Computed values

tetragonal Rb2ClBr (space group P4/mmm)
functional: HSE06+BSE
exciton binding energy (lowest direct state): 0.987 eV
first bright exciton energy EX: 4.699 eV
refractive index n at 589 nm with electron-hole interaction: 1.731

trigonal PbAg2S2 (space group P-3m1)
functional: DFT (LDA)
remark: without LO-TO splitting
highest phonon wavenumber at q = 0 (without LO–TO splitting): 260 cm⁻¹

hexagonal Ti2NbCu3 (space group P-6m2)
functional: hybrid DFT (HSE06)
computed bandgap energy: 0.00 eV

CaPdO3 (space group P6322)
functional: DFT (PBEsol)
second-order elastic constant C33: 304.0 GPa
second-order elastic constant C44: 48.91 GPa
Poisson's ratio νH in the Hill approximation: 0.309
longitudinal sound speed in the polycrystalline material: 5.879 km s⁻¹
transverse sound velocity vt of the polycrystalline aggregate: 3.089 km s⁻¹
Debye temperature from elastic constants: 433.6 K

monoclinic CsSnCl2Br (space group Cm)
functional: DFT (PBEsol)
remark: without LO-TO splitting
highest phonon wavenumber at q = 0 (without LO–TO splitting): 91 cm⁻¹

ScInN2 (space group R-3m)
functional: DFT (LDA)
average electron effective mass: 0.70 m0

tetragonal BaScGeF (space group P4/nmm), in the unit cell of BaAlGeF
functional: DFT (PBEsol)
lowest zone-center optical phonon frequency (negative if imaginary): 82.89 cm⁻¹

Al3PAs2 (space group I-4m2)
functional: mBJ
reciprocal of the direction-averaged inverse hole effective mass: 0.344 m0

AlS (space group Pnnm)
functional: DFT (PBEsol)
mass density: 2.170 g/cm^3
mean nearest-neighbour (NN) spacing: 2.297 Å
lattice constant a: 5.389 Å
unit-cell edge length b: 9.314 Å
c lattice constant: 3.600 Å
average distance from the Al site to its 4 nearest neighbors: 2.374 Å

tetragonal Co2TiSi2 (space group I4/mmm)
functional: vdW-DF3-opt2
average DOS within approximately ±0.2 eV of the Fermi level: 0.551 states/eV per atom

cubic Ca6HfS8 (space group Fm-3m)
functional: DFT (PBEsol)
remark: without LO-TO splitting
highest phonon wavenumber at q = 0 (without LO–TO splitting): 303 cm⁻¹

tetragonal TiCu3 (space group P4/mmm)
functional: LDA (VWN)
average DOS within approximately ±0.4 eV of the Fermi level: 1.445 states/eV per atom
spin polarization ratio near the Fermi energy: 4.56 %
highest spin moment of any atom: 0.217 μB

tetragonal Au4Zn2Al (space group I4/mmm)
functional: revTPSS
average DOS within approximately ±0.2 eV of the Fermi level: 0.292 states/eV per atom

orthorhombic Cd2TiSe2S2 (space group Fmm2)
functional: TASK
reciprocal of the direction-averaged inverse hole effective mass: 0.946 m0

cubic Be3ZnTe4 (space group P-43m)
functional: DFT (r2SCAN)
mass density: 5.195 g/cm^3
mean nearest-neighbour (NN) spacing: 2.486 Å
lattice constant a: 5.776 Å
mean separation ⟨d⟩ between zinc and its 4 closest neighbors: 2.597 Å
mean separation ⟨d⟩ between beryllium and its 4 closest neighbors: 2.471 Å

1T-HfS2 (space group P-3m1)
functional: PET-OMAD-S+D3(BJ) (machine-learned potential)
remark: without LO-TO splitting
highest phonon wavenumber at q = 0 (without LO–TO splitting): 337 cm⁻¹
measured: highest zone-centre phonon 337.4 cm⁻¹ (1T, single crystal, 300 K, Raman scattering)

GaGeSb (space group R-3m)
functional: SG4
average DOS within approximately ±0.2 eV of the Fermi level: 0.121 states/eV per atom

trigonal Mg2Cd2S3Se (space group P3m1)
functional: DFT (PBEsol)
average electron effective mass: 0.17 m0

hexagonal Zr4SnC2As (space group P-6m2)
functional: PET-OMAD-S (machine-learned potential)
isotropic shear modulus μ (Hill approximation): 81.41 GPa
Young's modulus E in the Hill approximation: 204.1 GPa
second-order elastic constant C11: 224.8 GPa
second-order elastic constant C12: 83.29 GPa
second-order elastic constant C13: 97.60 GPa
second-order elastic constant C33: 235.8 GPa

Ga5P2As3 (space group I-4m2)
functional: PET-OMAD-S (machine-learned potential)
remark: without LO-TO splitting
highest phonon wavenumber at q = 0 (without LO–TO splitting): 350 cm⁻¹

monoclinic Si3GeC6 (space group Cm), biaxial ε∥ = -0.75%, (100) plane
functional: hybrid DFT (HSE06)
remark: without LO-TO splitting
highest phonon wavenumber at q = 0 (without LO–TO splitting): 1007 cm⁻¹

rhombohedral CaZrN2 (space group R-3m), biaxial ε∥ = -0.5%, (0001) plane
functional: PET-OMat-S (machine-learned potential)
V/N: 13.3 Å³/atom

cubic Mg7In (space group Fm-3m)
functional: DFT (r2SCAN)
average DOS within approximately ±0.2 eV of the Fermi level: 0.398 states/eV per atom

KCu3O2 (space group P-3m1)
functional: DFT (PBEsol)
computed Eg^dir: 1.384 eV